crystal  symmetry  case  functional  remark  result  experiment
LiNbO3-type MgO3Ti  R3c  -  TPSS  -  V/N 10.3 Å³ per atom  MgO3Ti (R-3): volume = 10.26 Å³/atom (diffraction)
Al3Ir2Rh  Cmmm  ε_biax = -2% in the (001) plane  GGA-PBEsol  -  lowest zone-centre optic mode frequency (negative when imaginary) 111.2 cm^-1  -
Rb2AgF5  P4/mmm  -  GGA-PBEsol  -  calculated band gap E_g 0.00 eV  -
AlGaNP  P3m1  -0.75% uniaxial deformation along [11-20]  optB88-vdW  -  V/N 15.6 Å³ per atom  -
La2TaVO8  I-4m2  -  GGA-PBEsol  -  frequency of the highest optical mode at Γ in the computed cell 897.4 cm^-1; E_mix (ref. LaVO4 and LaTaO4, both I41/amd) 3.124 meV per atom; isotropic shear modulus μ (Hill approximation) 34.06 GPa; Hill-averaged Young's modulus 93.11 GPa; ν_VRH 0.367; polycrystalline longitudinal sound velocity 5.360 km s⁻¹  -
CaLaSi2  Pmc21  -  SOGGA  -  formation energy from the elements -0.69 eV per atom  -
IrMo2Ti  F-43m  -  MACE-MPA-0 (machine-learned potential)  without LO-TO splitting  highest Γ-point phonon frequency 217 cm^-1  -
Mg2O4Si  P-3m1  +3.6% uniaxial deformation along [11-20]  r²SCAN  -  static relative permittivity 8.8  unstrained Mg2O4Si (forsterite, Pnma): static permittivity = 6.2 (298 K)
ordered ZnSe0.75Te0.25  Pmm2  -  PBE0-1/3  -  calculated band gap E_g 3.25 eV  -
Al4Co5Ge  P4/mmm  -0.5% uniaxial deformation along [001]  MACE-MPA-0 (machine-learned potential)  -  V/N 11.6 Å³ per atom  -
Ge2La2NbTi  P-4m2  ε_biax = +1% in the (001) plane  AM05  -  V/N 22.7 Å³ per atom  -
AuGe2Zr  P4/mmm  -  GGA-PBEsol  without LO-TO splitting  highest Γ-point phonon frequency 214 cm^-1  -